Computed values

## zinc blende PbS
PBEsol results
mass per unit volume: 5.695 g/cm3
average nearest-neighbor distance ⟨d_NN⟩: 2.830 angstrom
cell length a: 6.535 angstrom
Pb-site bond length averaged over the 4 nearest neighbours: 2.830 angstrom
measured: PbS (cubic, Fm-3m): density 7.6 g/cm³ (298 K)

## TiSnNbSe6 (Cm, monoclinic)
PBE+D3(BJ) results
mass per unit volume: 6.010 g/cm3
average nearest-neighbor distance ⟨d_NN⟩: 2.587 angstrom
cell length a: 19.35 angstrom
lattice parameter b: 3.565 angstrom
cell parameter along the c axis: 5.873 angstrom
conventional unit cell angle β: 90.99 degrees

## CoNi (Pm-3m, cubic)
PBEsol results
mass per unit volume: 9.284 g/cm3
average nearest-neighbor distance ⟨d_NN⟩: 2.391 angstrom
cell length a: 2.761 angstrom
minimum pair distance r_min around Ni sites: 2.391 angstrom

## cubic perovskite PbZrO3
PBEsol results
mass per unit volume: 8.101 g/cm3
average nearest-neighbor distance ⟨d_NN⟩: 2.242 angstrom
cell length a: 4.141 angstrom
Pb-site bond length averaged over the 12 nearest neighbours: 2.928 angstrom
measured: density 7.9826 g/cm³ (cubic perovskite, 520 K, X-ray density from lattice constant), a = 4.161 Å (cubic perovskite, 520 K)

## AgFeP (P-62m, hexagonal)
PBE results
mass per unit volume: 7.191 g/cm3
average nearest-neighbor distance ⟨d_NN⟩: 2.472 angstrom
cell length a: 6.691 angstrom
cell parameter along the c axis: 3.479 angstrom
Ag-site bond length averaged over the 4 nearest neighbours: 2.493 angstrom

## CaCdF4 (R-3m, rhombohedral)
PBE results
mass per unit volume: 4.548 g/cm3
average nearest-neighbor distance ⟨d_NN⟩: 2.382 angstrom
cell length a: 3.888 angstrom
cell parameter along the c axis: 19.12 angstrom
Ca-site bond length averaged over the 8 nearest neighbours: 2.384 angstrom

## Pb4Te3Se (P-43m, cubic)
LDA results
mass per unit volume: 6.178 g/cm3
average nearest-neighbor distance ⟨d_NN⟩: 2.975 angstrom
cell length a: 7.026 angstrom
Pb-site bond length averaged over the 4 nearest neighbours: 3.044 angstrom

## RuIr (P3m1, trigonal)
PBEsol results
mass per unit volume: 17.78 g/cm3
average nearest-neighbor distance ⟨d_NN⟩: 2.641 angstrom
cell length a: 2.710 angstrom
cell parameter along the c axis: 17.23 angstrom
Ir-site bond length averaged over the 12 nearest neighbours: 2.694 angstrom

## CdCuH2F2 (Cmmm, orthorhombic)
rev-vdW-DF2 results
mass per unit volume: 5.404 g/cm3
average nearest-neighbor distance ⟨d_NN⟩: 1.910 angstrom
cell length a: 5.882 angstrom
lattice parameter b: 7.546 angstrom
cell parameter along the c axis: 2.990 angstrom
Cu-site bond length averaged over the 2 nearest neighbours: 1.769 angstrom

## hexagonal ZnTe (P63mc, hexagonal)
LDA results
mass per unit volume: 5.915 g/cm3
average nearest-neighbor distance ⟨d_NN⟩: 2.600 angstrom
cell length a: 4.235 angstrom
cell parameter along the c axis: 6.975 angstrom
Zn-site bond length averaged over the 4 nearest neighbours: 2.601 angstrom
measured: a = 4.31, c = 7.09 Å (wurtzite, 298 K); ZnTe (zincblende, F-43m): density 5.636 g/cm³

## zinc-blende HgSe (F-43m)
r2SCAN results
mass per unit volume: 7.816 g/cm3
average nearest-neighbor distance ⟨d_NN⟩: 2.682 angstrom
cell length a: 6.194 angstrom
Se-site bond length averaged over the 4 nearest neighbours: 2.682 angstrom
measured: density 8.24 g/cm³ (zincblende, calculated from unit cell), a = 6.08 Å

## B4Sb3P (P-43m, cubic)
r2SCAN results
mass per unit volume: 5.589 g/cm3
average nearest-neighbor distance ⟨d_NN⟩: 2.117 angstrom
cell length a: 5.073 angstrom
B-site bond length averaged over the 4 nearest neighbours: 2.201 angstrom